Calculated properties

We ran HSE06+D3 on β-InSe (space group P6_3/mmc, No. 194) (ε_[1-100] = +2%, uniaxial) and found that its average volume per atom is 30.5 Å³/atom. When 1T-PdSe2 (space group P-3m1, No. 164) (ε_[0001] = -1%, uniaxial) is calculated with PBEsol, the average volume per atom is 19.1 Å³/atom. In the lab, unstrained PdSe2 (Pbca) shows a volume of 21.20 Å³/atom (diffraction). We ran LDA on Ga2InAs2Sb (space group P3m1, No. 156) and found that its average volume per atom is 26.1 Å³/atom. When HfAg3KSe4 (space group P-43m, No. 215) is calculated with r2SCAN+D3(BJ)-ATM, the average volume per atom is 29.7 Å³/atom. When ScSbSe3 (space group P2_1/m, No. 11) is calculated with HSE06+D3(BJ), the average volume per atom is 24.8 Å³/atom. We ran GFN1-xTB (tight binding) on TiO2-II (-0.5% biaxial strain parallel to (001)) and found that its average volume per atom is 9.1 Å³/atom. In the lab, unstrained TiO2 (P42/mnm) shows a volume of 10.38 Å³/atom (diffraction). We ran rVV10 on W3HfS6Te2 (space group P3m1, No. 156) and found that its average volume per atom is 21.3 Å³/atom. When Cu2GaAlTe2Se2 (space group C2) is calculated with PBEsol, the average volume per atom is 24.0 Å³/atom. When ordered Hf2.5Ti0.5MoGa2 (space group Cm, No. 8) is calculated with PBEsol, the average volume per atom is 17.3 Å³/atom. When Zr4N3 (space group I4/mmm, No. 139) is calculated with r²SCAN, the average volume per atom is 13.9 Å³/atom. We ran r2SCAN+D4 on Rb4OSe (space group P4/mmm, No. 123) and found that its average volume per atom is 33.7 Å³/atom. We ran PET-OMat-S+D3(BJ) (machine-learned potential) on beta-GaSe (space group P63/mmc) (+1.5% uniaxial strain along [1-100]) and found that its average volume per atom is 24.8 Å³/atom. When unstrained GaSe (P63/mmc) is measured, the volume is 24.24 Å³/atom (diffraction).